Within DFT-PBEsol, Mg6RhPt5 [Cmmm, No. 65] ([010] axis strained uniaxially by -4.5%) is found to have an average DOS within approximately ±0.4 eV of the Fermi level of 0.286 states/eV per atom, an energy relative to the unstrained structure of 8.516 meV per atom and a uniaxial stress σ (positive in tension) of -4.483 GPa. Fe6AlSi [P4/mmm, No. 123] was studied in DFT-PBEsol, where its average DOS within approximately ±0.2 eV of the Fermi level equals 0.632 states/eV per atom, its DOS spin polarization near E_F equals -40.69 %, its G_H equals 74.46 GPa, its E_Hill equals 198.4 GPa, its elastic constant C11 equals 233.8 GPa and its elastic constant C12 equals 180.2 GPa. Sr4Zr4O11 [Amm2] was studied in TPSS (remark: doubtful: the gap is so narrow that the bands may be inverted), where its electron effective mass equals 0.63 m0. Within DFT-r2SCAN, Ge3Bi2Te6 [R-3m, No. 166] is found to have an electron effective mass of 0.12 m0. Within DFT-HSE06, PtAuSb2 [P-3m1] (on the lattice of PtAuBi2) is found to have an average DOS within approximately ±0.2 eV of the Fermi level of 0.365 states/eV per atom and a Fermi velocity averaged over the Fermi surface of 7.524 10⁵ m/s. Ti3Rh2In3 [P-62m] was studied in LAK (remark: doubtful: it includes the strain energy of another functional's geometry), where its formation enthalpy equals -0.49 eV per atom. Within DFT-HSE06, CuFeBr2I2 [P1, No. 1] ((010) plane strained biaxially by +2%, remaining dimensions unchanged) is found to have a calculated VBM–CBM gap of 2.04 eV. CoPd2Zn [P4mm, No. 99] was studied in DFT-HSE06 (remark: doubtful), where its atomic volume equals 14.3 Å^3/atom. Within DFT-r2SCAN, Cu2ZnZrS4 [Pmn21] is found to have a formation enthalpy of -0.96 eV per atom. Within M06-SX, HNiOCl [Cm, No. 8] (uud state) is found to have a total magnetic moment per atom of 0.17 Bohr magnetons per atom. Ti7W5 [Cmmm, No. 65] ((001) in-plane biaxial strain of +3%) was studied in MGGAC, where its average DOS within approximately ±0.4 eV of the Fermi level equals 1.328 states/eV per atom. La5Ag4Sn [P4/mmm, No. 123] was studied in r²SCAN+SOC, where its average DOS within approximately ±0.2 eV of the Fermi level equals 0.896 states/eV per atom. hexagonal WO3 [P6/mmm, No. 191] (+2.25% [1-100]/[0001] shear strain) was studied in AM05, where its calculated minimum vertical band gap equals 1.246 eV. In the lab, unstrained WO3 (P21/c) shows a smallest direct gap of 3.5 eV (direct optical gap, photoelectrochemical). Within DFT-r2SCAN, LaAsS4 [I41/a] is found to have an elastic constant C13 of 43.68 GPa, an elastic constant C33 of 82.71 GPa, an elastic constant C44 of 20.78 GPa, a VRH Poisson's ratio of 0.344, a longitudinal sound speed in the polycrystalline material of 4.813 km/s and a v_t (polycrystal) of 2.345 km/s. AgLi2IrH6 [P-3m1, No. 164] ((0001) in-plane biaxial strain of -1%) was studied in DFT-r2SCAN, where its atomic volume equals 10.4 Å^3/atom. WRhCoCu [F-43m, No. 216] was studied in DFT-PBEsol, where its atomic volume equals 12.8 Å^3/atom. Within SG4, ScB3N4 [P-43m] is found to have an atomic volume of 7.7 Å^3/atom. Within DFT-HSE06, B4P3As [R3m] (remark: doubtful: it includes the strain energy of another functional's geometry) is found to have a formation enthalpy of -0.38 eV per atom. Within DFT (LDA), TaCo4Cu [F-43m, No. 216] is found to have an average DOS within approximately ±0.2 eV of the Fermi level of 1.418 states/eV per atom, a DOS spin polarization near E_F of -37.43 % and a maximum spin magnetic moment on a single atom of 0.338 Bohr magnetons. YIrAgAl5 [C2/m, No. 12] ([010] axis strained uniaxially by -2%) was studied in SevenNet-0 (machine-learned potential), where its energy relative to the unstrained structure equals 1.205 meV per atom and its uniaxial stress σ (positive in tension) equals -1.006 GPa. Within HSE06+D3(BJ), SnPt2SSe5 [P3m1, No. 156] ((0001) in-plane biaxial strain of +2%) is found to have an average DOS within approximately ±0.2 eV of the Fermi level of 0.063 states/eV per atom. Within DFT-r2SCAN, Ba9Ge4O [I4/m, No. 87] ([001] axis strained uniaxially by +0.5%) is found to have an atomic volume of 36.3 Å^3/atom. Within DFT-r2SCAN, Ag2HgPbS2Te2 [C2, No. 5] ([010] axis strained uniaxially by -1%) is found to have an atomic volume of 29.7 Å^3/atom. Mg2Cd2ZnTe5 [R3m, No. 160] was studied in SCAN+rVV10, where its average DOS within approximately ±0.2 eV of the Fermi level equals 0.311 states/eV per atom. Within DFT-PBEsol, SnPdTe3Se [P3m1, No. 156] (remark: without LO-TO splitting) is found to have a highest Γ-point phonon frequency of 180 cm⁻¹. Bi2O2Se [I4/mmm, No. 139] was studied in DFT-PBEsol, where its electron effective mass equals 0.16 m0. Experiment gives it an electron mass of 0.13 m_e (in the basal plane, Shubnikov-de Haas oscillations). Within PBE0, Cs2LiCrBr6 [P-3m1, No. 164] (all spins aligned parallel) is found to have a maximum spin magnetic moment on a single atom of 3.015 Bohr magnetons. Within DFT-PBEsol, Mn4NiAl5 [P4/mmm, No. 123] is found to have a density of 5.489 g/cm3, a mean nearest-neighbour (NN) spacing of 2.542 Å, an a-axis length of 2.751 Å, a lattice parameter c of 16.52 Å and a mean Ni-site bond distance (CN = 8) of 2.479 Å. Ti6C3N2 [C2/m, No. 12] ((010) in-plane biaxial strain of -1%) was studied in DFT-r2SCAN, where its longest C bond length in the first coordination shell equals 2.176 Å and its out-of-plane strain ε_⊥ for the (010) orientation equals 0.519 %. Ni2PtCu4Al3 [P3m1] was studied in DFT-r2SCAN, where its density equals 7.768 g/cm3, its mean nearest-neighbour (NN) spacing equals 2.398 Å, its a-axis length equals 4.024 Å, its lattice parameter c equals 9.874 Å and its mean first-shell distance ⟨R⟩ for the Ni site equals 2.614 Å. NO2 [P-1, No. 2] (under 4.5 GPa pressure) was studied in HSE06+D3, where its electron effective mass equals 2.01 m0. AgIn3N2Se2 [P-4m2] was studied in DFT-r2SCAN, where its atomic volume equals 21.0 Å^3/atom.